formula, space group, system, functional, remark, calculated bandgap [eV], experiment
SrMg, Pmma, -, HSE06 hybrid DFT, -, 0.00, -
ZrVI6, P-31m, at 4 gigapascals, HSE06+D3(BJ), not the ground state, 1.10, -
Sr2CaI6, P-62m, -, r2SCAN+D3(BJ)-ATM, -, 3.32, -
ordered TlGaS1.5Te0.5, P3m1, at 1 gigapascals, rVV10, -, 0.16, -
ordered Cd0.2Zn0.8Se0.8Te0.2, R3m, at 1 gigapascals, LAK, -, 0.56, -
ordered Sn0.5Ge0.5O2, Cmmm, -1.5% equibiaxial strain in (001), evGW@r2SCAN, -, 3.96, -
Sr2FeAuO6, R-3, -, r2SCAN meta-GGA, not the ground state; doubtful: so small a gap may close between the k-points, 0.05, -
HfTeSe, C2/m, -, HSE06+D3(BJ), -, 0.35, -
Pt4Cu, I4/mmm, -, HSE12, -, 0.00, -
Sc2AlF9, P-3m1, -, r2SCAN+D3(BJ)-ATM, -, 7.16, -
Ba2BiTaO6, C2/m, +1% biaxial strain in the (100) plane, r2SCAN meta-GGA, -, 2.84, "Ba2BiTaO6 (R-3): band gap = 3.2 eV (film, 40 nm, optical absorption)"
Fe2NiZnN, P4/mmm, -, optB86b-vdW, -, 0.00, -
Sb4SeTe5, C2/m, -, evGW0@r2SCAN, -, 0.22, -
MgAu2AgAl2, P-3m1, -, DFT-LDA, -, 0.00, -
Mg3MoP4, Pmn2_1, +1% uniaxial strain parallel to [100], HSE06 hybrid DFT, -, 1.21, -
TiSiC2, P3m1, at 6 gigapascals, DSH, -, 1.89, -
Au3Ag2Sn, R32, on the lattice of Au3In2Sn, r2SCAN+SOC, -, 0.00, -
Ge2C3, C2/m, -, HSE06 hybrid DFT, doubtful: two programs disagree under PBEsol, 1.20, -
AgIn, P21/m, -, r2SCAN meta-GGA, -, 0.00, -
Cu4SiGeS4Te2, Cm, -, PBE0-1/3, -, 2.38, -
Mg3Te2S, Cc, at 0.5 gigapascals, HSE06 hybrid DFT, -, 3.22, -
CsBeCl3, Cmc2_1, -, HSE06 hybrid DFT, -, 6.91, -
ZnHg2SSe2, Cmc2_1, -, r2SCANh, -, 0.80, -
LaCuSb, P-6m2, -, r2SCAN meta-GGA, -, 0.00, -
CaY2Au3, P4/mmm, -, HISS, -, 0.00, -
VNi, Pm-3m, -, HSE06 hybrid DFT, -, 0.00, -
Mo4ZnInC2, P-6m2, -, HSE06 hybrid DFT, -, 0.00, -
Sc2Hf2O7, C2/m, -, HSE06 hybrid DFT, -, 6.09, -
CaMgHfZrN4, P2/m, -, DD-r2SCANH, -, 1.90, -
MgCd2ZnSO3, Pm, "+1.6% uniaxial deformation along [010], cell otherwise fixed", DFT (PBEsol), -, 0.49, -
Ba2CdH6, Fm-3m, -, DFT (PBEsol), -, 1.44, -
ordered Ta0.5Nb1.5CSe2, Cm, -, HSE06+D3(BJ), -, 0.00, -